DFT results

* caesium telluride (Pnma): DD-r²SCANH with spin-orbit coupling difference between the lowest direct and fundamental band gaps (E_dir − E_g) in DD-r2SCANH 0.00 eV
* Ca3V12O29(BO3) (P1): HSE06 calculated band gap E_g 1.93 eV
* Nb6AlBi (P4/mmm): PBEsol energy relative to competing phases 61 meV per atom, N(E_F) 0.87 per eV per atom
* dysprosium iodate (P2_1/c): G0W0 from r²SCAN (remark: 4f levels left out) calculated E_g,dir − E_g (G0W0, no excitonic effects) 0.06 eV
* Zn8P12ON24 (P-43m): r2SCAN formation enthalpy -0.59 eV/atom
* ScVFe2(100) surface (Fm-3m): r2SCAN work function φ 3.31 eV
* Rb5Mo4AsO16 (P-1): r2SCAN bulk modulus B 27 GPa
* Ca26ThC27Se9 (P-6m2): G0W0 with the Bethe-Salpeter equation (from r²SCAN) calculated E_g^opt (G0W0+BSE) 0.59 eV, calculated exciton binding energy included in the optical gap 0.64 eV
* Y3Sb5O12 (P4mm): r2SCAN density ρ 5.88 g cm⁻³, energy relative to competing phases 131 meV per atom, cohesive energy per atom 5.24 eV/atom
* tungsten monoboride (Pnma): r2SCAN energy relative to competing phases 34 meV per atom, N(E_F) 0.41 per eV per atom
* Ti3B16O6N16 (P-3): r2SCAN formation enthalpy -1.77 eV/atom
* TaMoAs (P4/nmm): r²SCAN+rVV10 cell volume per atom 16.8 Å³/atom
* SrLa3W3ReN12 (R3): r2SCAN magnetization M 0.00 μ_B/atom
* Mg8MoCd7Sn15BAs32 (P1), anion: As: r²SCAN+rVV10 hydrolysis reaction energy ΔE for AsH3 generation -1.63 eV per H₂O
* titanium tetrafluoride (I4/mmm), no spin: r²SCAN+rVV10 formation enthalpy -3.61 eV/atom [experiment: TiF4 (Pnma): formation enthalpy = -1649 kJ/mol (298 K, fluorine bomb calorimetry)]
* KThIr3Ge3 (P4/nmm): r²SCAN+rVV10 shear modulus of elasticity 37 GPa, Young's modulus E 89 GPa
* aluminium tantalate (Cmmm): r2SCAN formation enthalpy -3.15 eV/atom
* Li2Ba2AgAsTe2 (P3m1): r2SCAN electronic part of the relative permittivity at the r²SCAN level 7.77
* Ca5Pt3 (P63/mcm), (10-11) surface: r2SCAN work function φ 2.73 eV
* Sn4V16O47Se (P1): HSE06 calculated band gap E_g 2.75 eV
* zinc metagermanate (Pbam): r²SCAN+rVV10 formation enthalpy -1.68 eV/atom
* Ba2CuNbO6 (Fm-3m), neutral missing oxygen atom (v_O): r2SCAN change in net magnetic moment per vacancy 0.91 μ_B
* BaCaGeO4 (Pnma): an estimate of Ce³⁺'s light (PBEsol ΔSCF and a learned potential's force constants) predicted Stokes shift ΔS of the Ce³⁺ activator 0.36 eV, estimated spectral width of each of the two luminescence bands of trivalent cerium at 300 K 251 meV
* ordered Rb0.5Li0.5InF3 (R3m): r²SCAN+rVV10 formation enthalpy -2.77 eV/atom